Calculated properties

* monoclinic CoF₄Li [P2₁/c, no. 14]: r2SCAN+U atomic volume 10.2 Å^3/atom [experiment: volume 10.65 Å³/atom (diffraction)]
* tetragonal sodium yttrium fluoride [I4₁/amd, no. 141]: GGA-PBE net magnetic moment μ 0.00 μB per atom
* Mn3V7O10 [P2/m]: r2SCAN+rVV10 net magnetic moment μ 0.00 μB per atom
* hexagonal Hg₃Tb [P6₃/mmc, no. 194]: GGA-PBE atomic volume 24.1 Å^3/atom
* NaV2H6 [P4/mmm]: r2SCAN meta-GGA heat of formation -0.07 eV atom⁻¹
* rhombohedral thallium bromide [R3̄, no. 148]: HSE06 hybrid DFT calculated minimum direct energy gap 2.94 eV [experiment: TlBr (Pm-3m): smallest direct gap 3.05 eV (optical)]
* YCuSe2 [Pnma]: HSE06 hybrid DFT calculated band gap 2.20 eV
* tetragonal BiO₈V₂Y [I4̄m2, no. 119]: r2SCAN meta-GGA atomic volume 13.8 Å^3/atom
* tetragonal NiO₄Sb₂ [P4₂/mbc, no. 135]: r2SCAN meta-GGA density 5.79 g/cc, E_compound − E_competing phases -21 meV/atom, cohesive energy 4.38 eV atom⁻¹
* Li2B4O7 [Pmn21]: r2SCAN meta-GGA net magnetic moment μ 0.00 μB per atom
* tetragonal LiOSc [P4/nmm, no. 129]: vdW-DF3-opt2 net magnetic moment μ 0.00 μB per atom
* cubic AlHgSc₂ [Fm3̄m, no. 225]: r2SCAN meta-GGA bulk modulus 84 GPa
* orthorhombic AlBMnO₄ [Pnma, no. 62]: r2SCAN+U heat of formation -2.78 eV atom⁻¹
* orthorhombic CCoMnSiSm [Amm2, no. 38]: PBEsol+DMFT at 600 K with a fixed double counting, paramagnetic (remark: 4f levels left out; 4f moments left out) paramagnetic DMFT band gap 0.0 eV, DMFT mass enhancement 1/Z 2.2, DMFT electronic specific heat coefficient per formula unit 38.6 mJ/(mol K²), DMFT instantaneous local magnetic moment 2.28 μB, long-time local moment from DMFT 1.3 μB
* Mg2ScCr3S8 [R-3m]: r2SCAN meta-GGA heat of formation -1.43 eV atom⁻¹
* rhombohedral manganese titanate [R3c, no. 161]: r2SCAN+rVV10 heat of formation -2.84 eV atom⁻¹ [experiment: MnTiO3 (R-3): formation enthalpy -1358.5 kJ/mol (298 K)]
* triclinic H₃NP₂S₂ [P1, no. 1]: HSE06 hybrid DFT calculated minimum direct energy gap 3.56 eV
* valentinite (antimony trioxide): r2SCAN meta-GGA heat of formation -1.40 eV atom⁻¹ [experiment: formation enthalpy -708.7 kJ/mol (298 K, assessed thermochemical value)]
* triclinic AgAl₃S₅ [P1, no. 1], wavelength: 2090: at 2090 nm, r2SCAN carried to HSE06's gap by Miller's rule largest effective NLO coefficient among phase-matching directions at 2090 nm 4.68 pm/V, squared phase-matched non-linear coefficient over refractive index cubed at 2090 nm 2.14 pm²/V², powder SHG coefficient at 2090 nm 4.43 pm/V, maximum second-order NLO coefficient d with the second harmonic co-polarized with the 2090 nm pump 7.24 pm/V
* monoclinic AgBiCa₂ [P2₁/m, no. 11]: r2SCAN+rVV10 net magnetic moment μ 0.00 μB per atom
* Zr2Fe3Co [R-3m]: r2SCAN meta-GGA net magnetic moment μ 1.17 μB per atom
* orthorhombic Co₂O₅Sr₂ [Pmmm, no. 47]: r2SCAN meta-GGA atomic volume 12.6 Å^3/atom [experiment: Co2O5Sr2 (Ima2): volume 13.36 Å³/atom (diffraction)]
* Gd4As3Te [Pm-3m]: r2SCAN meta-GGA G-modulus 50 GPa, Young's modulus E 123 GPa
* orthorhombic Al₂CoY [Cmcm, no. 63]: r2SCAN meta-GGA net magnetic moment μ 0.00 μB per atom
* monoclinic GeTe₂Tl [C2/m, no. 12]: r2SCAN+rVV10 density 6.38 g/cc, E_compound − E_competing phases 44 meV/atom, cohesive energy 3.01 eV atom⁻¹, DOS at the Fermi level 0.03 per eV per atom
* Nb3Ge2 [P4/mbm]: r2SCAN meta-GGA bulk modulus 187 GPa
* tetragonal GeHgSe₄Tl₂ [I4̄2m, no. 121]: r2SCAN meta-GGA bulk modulus 28 GPa
* L21 Mn₂SiTi: GGA-PBE largest site-resolved magnetic moment 1.14 μB, spontaneous magnetization 0.48 T, magnitude of the spin polarisation P at the Fermi energy 94 %, ferromagnetic stabilization energy relative to the lowest competing magnetic order 43 meV per magnetic atom
* UAsP [P4/nmm]: r2SCAN meta-GGA largest site-resolved magnetic moment 1.80 μB, spontaneous magnetization 0.00 T, magnitude of the spin polarisation P at the Fermi energy 0.0 %, ferromagnetic stabilization energy relative to the lowest competing magnetic order -10 meV per magnetic atom
* SmZnBi3 [Pm-3m]: r2SCAN+rVV10 (remark: 4f moments left out) net magnetic moment μ 0.00 μB per atom
* cubic Ba₂PbZn [Fm3̄m, no. 225]: HSE06 hybrid DFT calculated band gap 0.00 eV
* rhombohedral In₂Ni₃ [R3̄m, no. 166]: r2SCAN meta-GGA heat of formation -0.15 eV atom⁻¹